First-principles data

Calculations on tetragonal La6InAgZn4 intermetallic (I4/mmm, tetragonal) (+2.4% strain along [001], no Poisson relaxation) with HSE12 yield a calculated band gap of 0.0 eV.
Experimentally, unstrained MgO (rock salt, Fm-3m) has a band gap of 7.83 eV. With HSE06, we obtain for magnesia (-2% strain applied along the [001] axis) a calculated band gap of 6.7 eV.
When NaInS2 (R-3m) is measured, the band gap is 2.3 eV. Calculations on trigonal sodium indium sulfide (NaInS2) (P-3m1, trigonal) with DD-r2SCANH yield a calculated band gap of 3.6 eV.
Calculations on orthorhombic gallium aluminum arsenide (GaAl2As3) (Imm2, orthorhombic) with HSE06 yield a calculated band gap of 2.1 eV.